Computed values

According to DFT (PBEsol), CuAu-ordered In0.5Ga0.5P (space group P-4m2) (under biaxial strain of +3% in the (001) plane) has a computed band gap of 0.74 eV. When In0.5Ga0.5P (phase not stated) is measured, the band gap is 1.83 eV (p-type).

According to PBE0@PBE, Si has a computed smallest direct gap of 3.933 eV. Measurements on it find a smallest direct gap of 3.45 eV (low temperature).

At the RPBE level, Cu (under biaxial strain of +0.75% in the (001) plane) shows a volume of 12.4 Å³ per atom. In the lab, unstrained Cu (Fm-3m) shows a volume of 11.81 Å³/atom (diffraction).

According to DFT (PBEsol), HfV2N3 (space group P-3m1) has a resistivity times mean free path, ρλ (along c) of 7.253 10⁻¹⁶ Ω m².

At the PBEsol+D3(BJ) level, Na2In (space group I4/mcm) shows an energy of formation of -0.06 eV per atom.

At the DFT (LDA) level, Y2InCu3O6 (space group C2/m) (remark: doubtful) shows a hole mass (harmonic mean over directions) of 3.249 m_e.

At the PET-OMat-S (machine-learned potential) level, Ti2AlCu (space group P4mm) shows an energy of formation of -0.24 eV per atom.

At the DFT (PBEsol) level, Au2S (space group Pn-3m) (at 1 GPa) shows a mean electron mass of 0.18 electron masses.